Computed values

DFT (LDA) gives the indium nitride InN (-0.75% uniaxial strain along [1-100]) (remark: without LO-TO splitting) a maximum zone-center phonon frequency (no LO-TO splitting) of 584 cm-1. Experimentally, InN (F-43m) has a highest zone-centre phonon of 457 cm⁻¹ (film, Raman scattering). DFT-PBEsol predicts that tetragonal indium vanadium oxide InVO4 (space group I41/amd) (on the lattice of LuVO4) (remark: without LO-TO splitting) has a maximum zone-center phonon frequency (no LO-TO splitting) of 869 cm-1. In the lab, unstrained InVO4 (Cmcm) shows a highest zone-centre phonon of 918 cm⁻¹ (Raman). REBO (force field) gives a sheet of molybdenum sulfide MoS2 (+0.8% biaxial strain in its plane) (remark: without LO-TO splitting) a maximum zone-center phonon frequency (no LO-TO splitting) of 501 cm-1. DFT-r2SCAN gives rhombohedral Al2NP (space group R3m) (+1% uniaxial strain along [1-100]) (remark: without LO-TO splitting) a maximum zone-center phonon frequency (no LO-TO splitting) of 662 cm-1.